formula	symmetry	case	method	remark	result	measured
hafnium zirconium oxide HfZr3O8	Pmm2	under biaxial strain of -2% in the (001) plane	PBEsol	-	hole mass (harmonic mean over directions) 1.134 m_e; energy relative to the unstrained cell 17.07 meV/atom; mean in-plane stress, positive in tension -12.34 GPa	-
HAlO2	Pmn21	-	r2SCAN+D3(BJ)	doubtful: it includes the strain energy of another functional's geometry	formation energy -2.56 eV/atom	Al2O3(H2O) (phase not stated): formation enthalpy -471 kcal/mol, or -2.55 eV/atom (298 K)
magnesium niobium selenide MgNb2Se6	P4_2/mnm	-	SevenNet-0 (machine-learned potential)	-	lowest optical phonon at the zone centre (negative if imaginary) -52.84 cm⁻¹	-
europium palladium germanide Eu12Pd6Ge	Im-3	-	PBE+U	-	volume 31.8 Å³/atom	-
Ga2TeSe	P-3m1	-1.5% [1-100] uniaxial strain	PBE+D3(BJ)	-	energy relative to the unstrained cell 1.535 meV/atom; uniaxial stress, positive in tension -1.130 GPa	-
In4PSb3	Pmm2	+1.2% [001] uniaxial strain	PBEsol	-	volume 32.3 Å³/atom	-
MoVS3Te	-	sheet	PBEsol	doubtful	work function 5.87 eV	-
CdSiNSb	P3m1	-	MACE-MPA-0 (machine-learned potential)	without LO-TO splitting	highest zone-center phonon 784 cm-1	-
rocksalt AgBr	Fm-3m	P21/m starting geometry	PW91	doubtful: it includes the strain energy of another functional's geometry	energy relative to the rocksalt structure -0.05 meV/atom	-
wurtzite AlSb	-	-	r²SCAN	-	static dielectric constant 11.3	AlSb (F-43m): static permittivity 11 (300 K)
Ti2HfCN2	P3m1	-1% biaxial strain in the (0001) plane	SevenNet-l3i5 (machine-learned potential)	-	energy relative to the unstrained cell 3.117 meV/atom; mean in-plane stress, positive in tension -4.747 GPa	-
lanthanum yttrium oxide La5YO9	Cm	-	MACE-MPA-0 (machine-learned potential)	-	volume 16.1 Å³/atom	-
Hf3ReS4Se4	P3m1	at a pressure of 4 GPa	LDA	-	magnetic moment 0.00 μB/atom	-
magnesium aluminum titanium oxide MgAl2TiO6	P4/mmm	-	PBEsol	-	hole mass (harmonic mean over directions) 0.685 m_e	-
Fe2P3O10	P2_1/m	-	PBE+U	-	magnetic moment 0.00 μB/atom	-
calcium cadmium zinc sulfide Ca2CdZnS4	P4/mmm	-	PBE	-	density 3.759 g/cm³; mean distance to the nearest neighbour 2.772 Å; lattice constant a 5.544 Å; lattice constant c 5.550 Å; mean distance from the S site to its 6 nearest neighbours 2.773 Å	-
cesium copper scandium chloride Cs2CuScCl6	P-3m1	-	LDA	doubtful: it includes the strain energy of another functional's geometry	formation energy -1.99 eV/atom	-
Pt2Ni2GeSi3	Pm	under biaxial strain of +1.6% in the (001) plane	PET-OMat-S (machine-learned potential)	-	volume 14.4 Å³/atom	-
MnPS3	-	sheet	PBE	not the ground state	electron affinity 5.17 eV	-
indium lead phosphide In2PbP2	Cmcm	-	PET-OMAD-S (machine-learned potential)	-	lowest optical phonon at the zone centre (negative if imaginary) 29.99 cm⁻¹	-
CaLaRu2O6	Fm-3m	-	HSE06	-	calculated band gap 0.00 eV	-
In4BP4As	Imm2	-	LDA	-	calculated band gap 0.00 eV	-
Pt3PdGeSi3	Pm	+1% [010] uniaxial strain	r²SCAN	-	lattice constant a 5.641 Å; lattice constant b 3.631 Å; lattice constant c 6.019 Å; density 11.43 g/cm³; mean distance to the nearest neighbour 2.432 Å; shortest distance from Pt to its first shell of neighbours 2.408 Å	-
Fe-Ni-Sn compound Fe9NiSn2	Cmmm	-	PBEsol	-	density of states within about 0.4 eV of the Fermi level 0.924 states/eV per atom; spin polarisation near the Fermi level -36.40 %; largest spin moment on one atom 2.365 μB	-
lead sulfide PbS	P6_3mc	-	HSE06	-	calculated smallest direct gap 0.802 eV	PbS (rocksalt, Fm-3m): smallest direct gap 0.41 eV (300 K, direct)
tantalum niobium nitride TaNb4N5	R-3m	at a pressure of 12 GPa	PBE	doubtful	density of states within about 0.2 eV of the Fermi level 0.405 states/eV per atom	-
tungsten molybdenum selenide WMoSe4	P-6m2	-	WC	-	calculated band gap 0.74 eV	Mo0.5W0.5Se2 (monolayer, P63/mmc): optical gap 1.57 eV (monolayer, 300 K, photoluminescence)
spinel Y2MgSe4	-	-	HSE06@PBE	-	calculated smallest direct gap 2.253 eV	-
SnSiGe2	P3m1	under biaxial strain of +3% in the (0001) plane	r²SCAN	-	density of states at the Fermi level 0.042 states/eV per atom; energy relative to the unstrained cell 20.98 meV/atom; mean in-plane stress, positive in tension 4.237 GPa	-
MgZn3S2Se2	P3m1	at 2 GPa	PBEsol	-	calculated band gap 1.80 eV	-
lanthanum gadolinium boride LaGdB12	Fm-3m	+2% [110] uniaxial strain	PBEsol	-	density of states within about 0.4 eV of the Fermi level 0.370 states/eV per atom; spin polarisation near the Fermi level -68.97 %; largest spin moment on one atom 6.618 μB; energy relative to the unstrained cell 2.638 meV/atom; uniaxial stress, positive in tension 4.287 GPa	-
Ge2As2Te5	P-3m1	+2.4% biaxial strain in the (0001) plane	rev-vdW-DF2	-	energy relative to the unstrained cell 8.175 meV/atom; mean in-plane stress, positive in tension 1.915 GPa	-